Simulation summary

At the r2SCAN+D3(BJ) level, SnCu2SiO6 (No. 25) (remark: not the ground state) shows a harmonic mean of the directional hole effective masses of 1.794 m0 and a highest spin moment of any atom of 0.704 μ_B.
At the PET-OMat-S (machine-learned potential) level, Zn2PdLaSi (No. 44) shows a Voigt–Reuss–Hill shear modulus of 31.24 GPa, a Young's modulus (Voigt–Reuss–Hill average) of 83.83 GPa, a Poisson's ratio (Voigt–Reuss–Hill average) of 0.342, a vL (polycrystal) of 4.307 km/s, an aggregate shear-wave velocity VS of 2.113 km/s and a Debye temperature from elastic constants of 263.9 K.
At the DFT-PBEsol level, MoTaGe2Si2 (No. 12) shows a lowest zone-center optical phonon frequency (negative if imaginary) of 145.5 cm-1, a λe-ph of 0.234 and a 300 K electron mean free path of 11.16 nm.
At the DFT-HSE06 level, AgRh2Ca2 (No. 71) shows a calculated bandgap of 0.00 eV.
At the PET-OMAD-S (machine-learned potential) level, Hg3Zn5S5Se3 (P3m1) (+1.2% biaxial strain in the (0001) plane) shows a strain energy per atom of 2.128 meV/atom and an average in-plane stress (tensile positive) of 1.250 GPa.
At the DFT-HSE06 level, Ta2CAs (No. 160) shows a calculated bandgap of 0.00 eV.
According to DFT-PBEsol, monoclinic NbAlO4 (No. 12) has a static k value of 12.9. When it is measured, the static permittivity is 12 (ceramic, at microwave frequency).
According to DFT-HSE06, VMo2C (No. 194) (fixed Ti2VC cell) has a N(E) within ~0.2 eV of EF of 0.459 states/eV per atom, an electron spin polarization in an energy window around EF of 18.01 % and a highest spin moment of any atom of 1.835 μ_B.
At the PET-OMat-S (machine-learned potential) level, MnPdSrSiGe (No. 5) shows a cell volume per atom of 18.4 Å³ per atom.
According to DFT-r2SCAN, TaTe4 (No. 124) (uniaxial strain ∥ [001]: +1.6%) has an average transverse strain of -0.148 %.
According to DFT-PBEsol, CoSn2 (I4/mcm) has a N(E) within ~0.4 eV of EF of 0.563 states/eV per atom, a free-carrier plasma energy averaged over all directions of 4.532 eV, a free-carrier plasma energy in the ab plane of 4.892 eV, a Drude plasma frequency for light polarized along c of 3.708 eV, a ρ × λ (directional average) of 13.87 10⁻¹⁶ Ω m² and a resistivity–mean free path product in the basal plane of 12.08 10⁻¹⁶ Ω m².
At the GAM level, Co2MnAl (P4/mmm) shows a N(E) within ~0.2 eV of EF of 1.125 states/eV per atom, an average vF of 2.204 10⁵ m/s, an electron spin polarization in an energy window around EF of -38.97 % and a highest spin moment of any atom of 3.314 μ_B.
At the optB88-vdW level, Mo5Sc (No. 123) shows a N(E) within ~0.4 eV of EF of 0.827 states/eV per atom.
According to mBJ, CoCaLiH6 (No. 216) has a me* of 0.89 m0.
According to DFT-r2SCAN, Cu5Pt (No. 10) has a cell volume per atom of 12.2 Å³ per atom.
According to DFT (LDA), ilmenite-type MnNaCl3 (under biaxial strain of +3% in the (11-20) plane) has a magnetic moment per atom of 1.00 μB per atom.
According to PET-MAD-S 1.6 (machine-learned potential), TiPbO3 (No. 74) has a cell volume per atom of 12.2 Å³ per atom. Experimentally, TiPbO3 (P4mm) has a volume of 12.68 Å³/atom (298 K, diffraction).
At the DFT-r2SCAN level, Ag2GeSn (P4/mmm) shows a calculated bandgap of 0.00 eV.
At the HISS level, Cu2NiNb (No. 99) shows a calculated bandgap of 0.00 eV.
At the MACE-MPA-0 (machine-learned potential) level, Y2ZnO4 (No. 227) (remark: without LO-TO splitting) shows an ω_max(Γ) of 542 cm-1.
According to DFT (LDA), SrCaMgPSb (Cmc21) has a ΔHf of -1.05 eV per atom.
At the DFT-HSE06 level, ordered Sr0.8Ba0.2S (No. 139) shows a ΔHf of -2.31 eV per atom.
At the LMBJ level, ordered MgSe0.5Te0.5 (No. 156) ((0001) in-plane biaxial strain of -1.5%, no out-of-plane cell relaxation) shows a calculated bandgap of 2.92 eV.
According to DFT (LDA), VAg3Te4 (No. 215) has a ΔHf of -0.09 eV per atom.